First-principles data

DFT (PBEsol) predicts that InGa2Al2As5 (I-4m2) (+1.5% uniaxial strain along [110]) has a softest optical mode frequency at q = 0 (negative if unstable) of 49.34 cm⁻¹.

OFR2 gives Zn3Ag2Mg (P6/mmm) an atomic volume of 16.8 Å³ per atom.

r²SCAN+D3(BJ)-ATM predicts that Ca4Po3Te (Pm-3m) (+3.6% biaxial strain parallel to (001)) has a calculated band gap of 1.92 eV.

DFT (PBEsol) gives PtNb2Ta2 (Cm) (under uniaxial strain of +1.2% in the [010] direction) (remark: without LO-TO splitting) a highest phonon wavenumber at q = 0 (without LO–TO splitting) of 239 cm⁻¹.

OFR2 predicts that Pd4V3 (P6/mmm) has an atomic volume of 13.9 Å³ per atom.

PET-MAD-S 1.6 (machine-learned potential) gives MgGa2PbN4 (Pmm2) a ΔHf of -0.27 eV atom⁻¹.

DFT (PBEsol) gives PtSn2HfS8 (C2/m) (-1.5% biaxial strain parallel to (100)) a softest optical mode frequency at q = 0 (negative if unstable) of -70.06 cm⁻¹.

r²SCAN+D3(BJ) gives BaHOCl (P63mc) an εs of 6.7.

M08-SO predicts that LaCN2F (Cmcm) has a calculated direct band gap of 6.476 eV.

PBEsol on HSE06 bands + SOC gives AlInMgO4 (R3m) (under uniaxial strain of +2% in the [0001] direction) an electron mobility averaged over all directions at 300 K of 213.5 cm²/(V s), an electron mobility along the stress direction at 300 K of 167.3 cm²/(V s) and a mean electron mobility transverse to the applied stress at 300 K of 236.6 cm²/(V s).

In experiments on unstrained WO2Cl2 (Cc), the band gap is 2.8 eV (UV-vis diffuse reflectance). HSE06 hybrid DFT gives WO2Cl2 (Pmc21) (-2% biaxial strain parallel to (100)) a calculated direct band gap of 2.823 eV.

SevenNet-l3i5 (machine-learned potential) predicts that Ba2SiS4 (P21/m) (at the lattice parameters of Sr2SiS4) has a softest optical mode frequency at q = 0 (negative if unstable) of 55.51 cm⁻¹.

HSE03 predicts that SnPb3S4 (C2/m) has a calculated direct band gap of 0.399 eV.

r²SCAN+rVV10 predicts that OsOBr2 (Immm) has an electronic DOS in a window of about ±0.2 eV centered on the Fermi energy of 0.220 states/eV per atom and a ⟨vF⟩ of 8.156 10⁵ m/s.

AM05 predicts that RhMg2 (P-3m1) has an atomic volume of 16.3 Å³ per atom.

HISS predicts that Ga4P3N (P63mc) has a calculated band gap of 1.67 eV.

r2SCAN meta-GGA gives CdZn3MgTe5 (P1) a ΔHf of -0.65 eV atom⁻¹.

PET-OMat-S+D3(BJ) (machine-learned potential) predicts that In2ScAlN4 (R-3m) has a second-order elastic constant C44 of 101.0 GPa, a VRH Poisson's ratio of 0.256, an isotropic aggregate VP of 7.193 km s⁻¹, a polycrystalline transverse sound velocity of 4.119 km s⁻¹ and a Debye temperature ΘD from the average sound velocity of 608.6 K.

DFT-LDA predicts that FeMn2V3 (P4/mmm) (remark: doubtful: it includes the strain energy of another functional's geometry) has a ΔHf of -0.29 eV atom⁻¹.

SCAN0 gives LaCaNaBr6 (P3) a calculated direct band gap of 6.088 eV.

PET-OMat-S (machine-learned potential) predicts that PdIrTi6 (I4/mmm) has a second-order elastic constant C44 of 88.56 GPa, a VRH Poisson's ratio of 0.326, an isotropic aggregate VP of 5.280 km s⁻¹, a polycrystalline transverse sound velocity of 2.685 km s⁻¹ and a Debye temperature ΘD from the average sound velocity of 354.5 K.

vdW-DF predicts that Ir5Ni (P4/mmm) (+2% biaxial strain in the (110) plane) has a calculated band gap of 0.00 eV.

HISS predicts that Hg2Cd3SSe4 (R3m) has a calculated direct band gap of 0.930 eV and a reciprocal of the direction-averaged inverse hole effective mass of 0.221 mₑ.

HSE06 hybrid DFT gives SnZn2O4 (Pbam) a calculated band gap of 3.12 eV.